DFT results

1. K2PbHfTe4 (P2/m): DFT-r2SCAN mean distance from the Hf site to its 6 nearest neighbours 2.947 Å
2. TaRh2 (Cmcm): DFT-HSE06 (remark: without LO-TO splitting) highest zone-center phonon 242 cm-1
3. CuZrSn (P6<sub>3</sub>mc, no. 186): DFT-PBEsol (remark: without LO-TO splitting) highest zone-center phonon 219 cm-1
4. LiMgHgSb (F-43m, no. 216): DFT-PBEsol (remark: doubtful: the gap is so narrow that the bands may be inverted) electron effective mass 0.13 m_e
5. GaMoO<sub>4</sub>F (P4/nmm, no. 129): DFT-HSE06 calculated band gap 4.6 eV
6. CoSn<sub>2</sub> (I4/mcm, no. 140): DFT-HSE06 volume 18 Å³/atom [measured: volume 18.42 Å³/atom (diffraction)]
7. Sr<sub>2</sub>TiNbO<sub>6</sub> (I4/m, no. 87), uniaxially strained by +3% along [110], zero transverse strain: DFT-PBEsol density of states within about 0.2 eV of the Fermi level 0.218 states/eV per atom, energy relative to the unstrained cell 10.48 meV/atom, uniaxial stress, positive in tension 8.663 GPa
8. Ba<sub>2</sub>V<sub>2</sub>Se<sub>2</sub>OF<sub>2</sub> (I4/mmm, no. 139), +1.5% [100] uniaxial strain: LDA+U (remark: not the ground state) magnetic moment 0.7 μB/atom
9. Rb<sub>4</sub>HCl<sub>3</sub> (Cmmm, no. 65): AM05 calculated band gap 3.7 eV
10. Cs2MnCl5Br (I4mm): optB88-vdW largest spin moment on one atom 2.861 μB
11. Ta<sub>2</sub>Mo<sub>2</sub>CN (Pm, no. 6): DFT-HSE06 calculated band gap 0.0 eV
12. SnGe5 (Imm2), +4.5% biaxial strain in the (010) plane, other dimensions held: DFT (LDA) density of states within about 0.2 eV of the Fermi level 0.057 states/eV per atom, energy relative to the unstrained cell 43.66 meV/atom, mean in-plane stress, positive in tension 5.878 GPa
13. Cu<sub>3</sub>In<sub>2</sub>Te<sub>2</sub> (R-3m, no. 166): DFT-HSE06 density of states within about 0.2 eV of the Fermi level 0.199 states/eV per atom
14. BaSbO3 (C2/m), on the lattice of BaBiO3: DFT-r2SCAN (remark: without LO-TO splitting) highest zone-center phonon 547 cm-1 [measured: unstrained BaSbO3 (breathing-distorted cubic perovskite, Fm-3m): highest zone-centre phonon 672 cm⁻¹ (powder, Raman scattering)]
15. SrLa2ZrO6 (R3): DFT-HSE06 electron effective mass 0.56 m_e
16. GdCuO2 (R-3m): optB88-vdW+U magnetic moment 1.8 μB/atom
17. MgRh3B (Amm2): DFT-PBEsol resistivity at 300 K 13 μΩ cm
18. Y4TeSe3F4 (Cm): DFT-PBEsol (remark: doubtful) static dielectric constant 18
19. CoIrGe<sub>2</sub> (Pmn2<sub>1</sub>, no. 31), +2% [010] uniaxial strain: DFT-HSE06 (remark: doubtful: it relaxed to a cell whose proportions differ from the given one's by over 8%) calculated band gap 0.0 eV
20. Ti<sub>3</sub>Mo (Immm, no. 71): PET-MAD-S 1.6 (machine-learned potential) lowest optical phonon at the zone centre (negative if imaginary) 130.6 cm⁻¹
21. AsNbO<sub>4</sub> (I4<sub>1</sub>/a, no. 88): DFT (LDA) (remark: doubtful: it includes the strain energy of another functional's geometry) formation energy -2.2 eV/atom
22. Zr<sub>2</sub>Cd<sub>3</sub> (P4/nmm, no. 129): DFT-HSE06 formation energy -0.1 eV/atom
23. CaAuAs (P-62m, no. 189): DFT-HSE06 calculated band gap 0.0 eV
24. Re<sub>3</sub>S<sub>3</sub>Se<sub>2</sub>Te (P3m1, no. 156): HSE06+D3(BJ) magnetic moment 0.3 μB/atom